DFT results

1. WCoB [Pnma, #62]: SevenNet-0 (machine-learned potential) volume 10.3 Å³/atom [expt.: volume 10.20 Å³/atom (diffraction)]
2. beta-SiC(110) slab, d<sub>slab</sub> = 13.9 Å, hydrogen termination: GGA-PBE ionization potential 5.08 eV
3. SnPtSe<sub>4</sub> [C2/m, #12], atomically thin sheet, 1 layer thick: rev-vdW-DF2 ionization potential 5.63 eV
4. HgGaAlTe<sub>4</sub> [C2, #5]: HSE06+D3(BJ) calculated band gap 1.88 eV
5. PdTeSe(11-20) slab [P3m1, #156], film thickness 7.8 Å: r²SCAN surface energy 0.68 J/m2
6. NbWC<sub>2</sub> [P4/mmm, #123]: PET-MAD-S 1.6 (machine-learned potential) formation energy -0.21 eV/atom
7. ordered W<sub>0.5</sub>Mo<sub>0.5</sub>Si<sub>2</sub>(010) slab [Pmmn, #59], film thickness 3.9 Å: GGA-PBE density of states within about 0.2 eV of the Fermi level 1.164 states/eV per atom
8. VMoN<sub>2</sub>(10-10) slab [P-3m1, #164], film thickness 7.3 Å: LDA density of states within about 0.2 eV of the Fermi level 0.625 states/eV per atom